{"formula": "Na2PtS2", "sg": "Cmc21", "xc": "DFT-HSE06", "calculated energy band gap [eV]": 2.26}
{"formula": "Rb2SmScTe4", "sg": "R-3m", "xc": "DFT-HSE06", "remark": "4f levels left out", "calculated energy band gap [eV]": 1.70}
{"formula": "FeCo3Rh4", "sg": "Im-3m", "xc": "DFT-r2SCAN", "calculated energy band gap [eV]": 0.00}
{"formula": "FeAl", "sg": "Pm-3m", "xc": "DFT-PBE", "calculated energy band gap [eV]": 0.00, "measured": "band gap = 0 eV (metallic, no gap)"}
{"formula": "Cs2Sn2S3", "sg": "I-4", "xc": "DFT-r2SCAN", "calculated energy band gap [eV]": 2.32}
{"formula": "CsLaS2", "sg": "R-3m", "xc": "HSEsol", "calculated energy band gap [eV]": 3.21}
{"formula": "Sr2Co2O5", "sg": "Cmmm", "xc": "DFT-HSE06", "calculated energy band gap [eV]": 2.70}
{"formula": "TlCu(SO4)2", "sg": "P-3", "xc": "DFT-r2SCAN", "calculated energy band gap [eV]": 0.66}
{"formula": "Mg4OTe3", "sg": "P-43m", "xc": "DFT-PBE", "calculated energy band gap [eV]": 2.30}
{"formula": "Ca4Zr3Ta2F30", "sg": "C2/m", "xc": "PBE0", "calculated energy band gap [eV]": 8.37}
{"formula": "hafnium(IV) telluride", "sg": "P63mc", "xc": "DFT-HSE06", "calculated energy band gap [eV]": 0.06}
{"formula": "ZnInGaSe4", "sg": "I-4", "xc": "r²SCANh", "calculated energy band gap [eV]": 2.27}
{"formula": "Li2ZrSiO5", "sg": "P-1", "xc": "DFT-HSE06", "calculated energy band gap [eV]": 6.25}
{"formula": "AgCuGeTe3", "sg": "Cc", "xc": "DFT-HSE06", "calculated energy band gap [eV]": 0.24}
{"formula": "Ag2PaF7", "sg": "C2/c", "xc": "DFT-HSE06", "calculated energy band gap [eV]": 3.86}
{"formula": "BaCuCrS3", "sg": "Cmcm", "xc": "DFT-r2SCAN", "calculated energy band gap [eV]": 0.26}
{"formula": "sodium vanadium trioxide", "sg": "R-3", "xc": "DFT-r2SCAN", "calculated energy band gap [eV]": 2.96, "measured": "NaVO3 (C2/c): band gap = 3.1 eV (powder, 295 K, diffuse reflectance)"}
{"formula": "BaAg2O4", "sg": "Fmmm", "xc": "DFT-HSE06", "calculated energy band gap [eV]": 2.37}
{"formula": "K3HS2O8", "sg": "C2/c", "xc": "DFT-r2SCAN", "calculated energy band gap [eV]": 6.46}
{"formula": "beta-manganese(IV) oxide", "sg": "P42/mnm", "xc": "DFT-r2SCAN", "calculated energy band gap [eV]": 1.03, "measured": "band gap = 0.26 eV (β)"}
{"formula": "anhydrous zinc sulfate", "sg": "I-4", "xc": "DD-RSH-CAM with spin-orbit coupling", "calculated energy band gap [eV]": 10.14}
{"formula": "caesium sulphide", "sg": "Fm-3m", "xc": "DFT-HSE06", "calculated energy band gap [eV]": 2.86}
{"formula": "RbLi2AsS4", "sg": "I-42m", "xc": "DFT-HSE06", "calculated energy band gap [eV]": 3.03}
{"formula": "Ba2PdP2", "sg": "Immm", "xc": "DFT-HSE06", "calculated energy band gap [eV]": 0.00}
{"formula": "TlAuTe", "sg": "P63/mmc", "case": "treated as non-magnetic", "xc": "DFT-r2SCAN", "calculated energy band gap [eV]": 0.00}
{"formula": "MnCrO3(OH)", "sg": "P21", "xc": "r²SCAN+U", "calculated energy band gap [eV]": 1.02}
{"formula": "Zr2Sn3O10", "sg": "C2/m", "xc": "DFT-r2SCAN", "calculated energy band gap [eV]": 3.87}
{"formula": "MnAlO3", "sg": "P-1", "xc": "r²SCAN+U", "calculated energy band gap [eV]": 1.81}
{"formula": "Cs2NiO2", "sg": "R-3m", "xc": "DFT-r2SCAN", "calculated energy band gap [eV]": 2.14}
{"formula": "RbCrMo2O8", "sg": "P-3m1", "xc": "DFT-HSE06", "calculated energy band gap [eV]": 4.15}
{"formula": "Y2Bi4Se9", "sg": "P-3m1", "xc": "r²SCAN+rVV10", "calculated energy band gap [eV]": 0.80}
{"formula": "Hf(HPO3)2", "sg": "P-3", "xc": "DFT-HSE06", "calculated energy band gap [eV]": 6.97}